Simulation summary

[GGA-PBEsol] Nb5CrRuPd (space group Pmm2, #25): average nearest-neighbor distance around Nb (CN = 14) = 2.932 angstrom
[PET-OMat-S (machine-learned potential)] PtSTe (space group C2/m, #12), Pt(Te) (q = 0), relative to the pure elements, supercell of 36 atoms (remark: doubtful: it includes the strain energy of another functional's geometry): defect formation energy = 1.46 eV
[r²SCAN+rVV10] LaCoIn5 (space group P4/mmm, #123): DOS near E_F (about ±0.4 eV) = 0.442 states/eV per atom
[HISS] cinnabar-type HgTe, Pt(Hg), sublattice concentration 1/12: calculated widest DOS gap near the Fermi level E_F = 0.954 eV, calculated E_LUMO − E_HOMO = 0.954 eV; vs measured: undoped HgTe (F-43m): band gap = 0 eV (a semimetal, at an unstated temperature)
[GGA-PBEsol] ordered ZrS0.5Se1.5, P(Se) (site 3 of 3) in a sheet, sublattice concentration 1/18 (remark: doubtful): work function = 5.95 eV
[GGA-PBEsol] RhPd4Ni4 (space group I4/mmm), (110) surface, 22.4 Å film: work function = 5.05 eV
[r2SCAN meta-GGA] TiTa5Pt2 (space group P-4m2, #115): second-order elastic constant C33 = 441.7 GPa, second-order elastic constant C44 = 89.49 GPa, Poisson's ratio ν_H in the Hill approximation = 0.287, longitudinal wave velocity of the polycrystalline aggregate = 4.838 km s⁻¹, isotropic aggregate V_S = 2.645 km s⁻¹, Debye characteristic temperature from elastic data = 341.9 K
[r2SCAN meta-GGA] BaCu2In (space group P63/mmc), (10-10) surface, 11.7 Å film: surface energy σ = 0.92 J/m²
[GGA-PBEsol] Cd2ZnSe3 (0 1 0) (space group Imm2, #44), 18.9 Å thick: electron affinity (EA) = 4.56 eV
[HSE06 hybrid DFT] Cd3S2Se (0 1 0) (space group Fdd2, #43), 6.3 Å thick: ionization potential (IP) = 6.39 eV
[r2SCAN meta-GGA] Sc3Ti3Zn7 (space group R3m, #160) (remark: doubtful): ΔH_mix relative to Sc6Zn7 (R-3m) and Ti6Zn7 (R-3m) = 33.34 meV per atom
[WC] KRhSe2 (space group P-3m1, #164): calculated smallest direct gap = 0.907 eV
[r2SCAN meta-GGA] Sr3Al2As4 (space group C2/c, #15), Cd(Al), sublattice concentration 1/8: substitution energy = 1.50 eV
[GGA-PBEsol] Mn2Au3Al (space group P4mm), (110) surface, 7.1 Å film: work function = 4.74 eV
[N12] BaAgBiSe3 (space group P2_1/m, #11): calculated widest DOS gap near the Fermi level E_F = 0.944 eV, calculated E_LUMO − E_HOMO = 0.944 eV
[HSE12] LaCu3Ge2 (10-10) (space group P6_3/mmc, #194), 7.1 Å thick: work function = 3.54 eV